Computed values

Calculations on Se$_3$W (space group Pm$\bar{3}$m) with SevenNet-l3i5 (machine-learned potential) yield an enthalpy of formation of 0.43 eV atom⁻¹.
Calculations on Ba$_2$HfO$_4$ (space group I4/mmm) with LDA yield a computed lowest direct bandgap of 3.468 eV.
Calculations on C$_3$NbTa$_2$ (space group Immm) with PBEsol yield an enthalpy of formation of -0.68 eV atom⁻¹.
Calculations on AgGaY$_2$ (space group P4/mmm) (at 1.5 GPa) with PBE yield a computed VBM–CBM gap of 0.00 eV.
When unstrained LaCo5 (P6/mmm) is measured, the volume is 14.96 Å³/atom (diffraction). With PBE, we obtain for CaCu5-type LaCo5 (space group P6/mmm) (-0.75% biaxial strain in the (0001) plane) a volume per atom of 14.4 A^3/atom.
With PBEsol, we obtain for Li2Mg4CoAu (space group R-3m) (+2.4% uniaxial strain along [0001], other dimensions held) an electronic density of states near the Fermi level (within about 0.2 eV) of 0.536 states/eV per atom, a total energy per atom referenced to zero strain of 3.353 meV per atom and a uniaxial stress (tension positive) of 2.683 GPa.
Calculations on As$_4$Ca$_3$Zn$_4$ (space group Immm) with revPBE (remark: doubtful: it includes the strain energy of another functional's geometry) yield an enthalpy of formation of -0.59 eV atom⁻¹.
Calculations on CNNbTa (space group P3m1) (+1.2% biaxial strain in the (0001) plane) with PBE yield a strain perpendicular to the (0001) plane of -1.375 %.